DFT results

## Ba8Sb4OH2 (space group I4/mmm), neutral H vacancy, supercell size: 30 atoms
TPSSh results
theoretical largest eigenvalue gap in the neighborhood of the Fermi level: 0.512 eV
theoretical E_gap (HOMO-LUMO): 0.437 eV
net spin magnetization integrated over the cell: 1 μB
largest atomic spin magnetic moment: 0.032 μB

## Al2Ru (space group Fddd), Os substituting for Ru, substituted fraction x = 1/8
DFT (r2SCAN) results
theoretical largest eigenvalue gap in the neighborhood of the Fermi level: 0.210 eV
theoretical E_gap (HOMO-LUMO): 0.210 eV
observed: undoped Al2Ru (Fddd): band gap = 0.3 eV (polycrystal, 95% dense, Arrhenius fit of resistivity above 500 K)

## Cd3ZnSe4 (space group P-43m)
GW (G0W0 from r2SCAN) results
theoretical largest eigenvalue gap in the neighborhood of the Fermi level: 1.413 eV
theoretical E_gap (HOMO-LUMO): 1.413 eV

## Al2InAs3 (space group Pmn21), Ga substituting for In, substituted fraction x = 1/4
MGGAC results
theoretical largest eigenvalue gap in the neighborhood of the Fermi level: 1.922 eV
theoretical E_gap (HOMO-LUMO): 1.922 eV

## Al3Ga4P7 (space group R3)
HISS results
theoretical largest eigenvalue gap in the neighborhood of the Fermi level: 2.572 eV
theoretical E_gap (HOMO-LUMO): 2.572 eV

## Bi4Ge3O12 (space group I-43d), Na substituting for Bi, 1 in 8
DFT-PBEsol results
theoretical largest eigenvalue gap in the neighborhood of the Fermi level: 2.947 eV
theoretical E_gap (HOMO-LUMO): 0.494 eV
observed: undoped Bi4Ge3O12 (eulytite, I-43d): band gap = 4.1 eV (298 K, approximate)

## Pb3Mg3P2TeO14 (space group P321)
hybrid DFT (HSE06) results
theoretical largest eigenvalue gap in the neighborhood of the Fermi level: 4.774 eV
theoretical E_gap (HOMO-LUMO): 4.774 eV
observed: band gap = 4.96 eV (trigonal)

## titanium disulphide (TiS2) (space group I41/amd), I substituting for S, substituted fraction x = 1/16
hybrid DFT (HSE06) results
theoretical largest eigenvalue gap in the neighborhood of the Fermi level: 0.407 eV
theoretical E_gap (HOMO-LUMO): 0.000 eV
observed: undoped TiS2 (CdI2 type, P-3m1): band gap = 0.3 eV (single crystal)